First-principles data

Formula  Space group  Case  Functional  Remark  Result  experiment
cubic zinc telluride  -  pressurized to 1 GPa  RPBE+D3  -  computed lowest direct band-gap energy E_dir 1.346 eV  ZnTe (F-43m) at ambient pressure: band gap = 2.26 eV (298 K)
LiNbO2  P-6m2  -  DFT (PBE)  -  total-energy difference E − E(ordered P63/mmc) 556.8 meV atom⁻¹  -
cubic perovskite BiGaO3  -  -  DFT (r2SCAN)  -  computed energy gap 1.77 eV  -
Ti4Rh5Ni  P4/mmm, no. 123  -  MACE-MPA-0 (machine-learned potential)  -  volume 14.6 Å3/atom  -
Cr9Os5Pt  Cmm2, no. 35  -  DFT (PBE)  -  formation enthalpy 0.11 eV per atom  -
AlInAs2  P-3m1  -  DFT (LDA)  -  volume 23.7 Å3/atom  -
Si3As4  I-43d  -  WC  doubtful  DOS near EF (about ±0.4 eV) 0.289 states/eV per atom  -
Ga3In3As2Sb4  Cm, no. 8  -  HSEsol  doubtful: the step to a band edge, which was taken from another method's bands, may not hold here  computed energy gap 0.00 eV  -
tetragonal CaTiO3  I4/mcm  -  rigid-ion Morse (force field)  -  volume 11.3 Å3/atom  volume = 11.76 Å³/atom (298 K, diffraction)
TlBr (thallium bromide)  -  isolated sheet, +3.2% equibiaxial in-plane strain  DFT (LDA)  without LO-TO splitting  highest Γ-point phonon frequency 125 cm⁻¹  -
MgTaO3  Pm-3m, no. 221  -  DFT (r2SCAN)  -  volume 12.5 Å3/atom  -
hexagonal close-packed titanium  -  uniaxially strained by +1.5% along [1-100]  revPBE  -  DOS near EF (about ±0.2 eV) 1.120 states/eV per atom; E_strained − E_unstrained 1.456 meV atom⁻¹; σ (uniaxial, tension positive) 1.694 GPa  -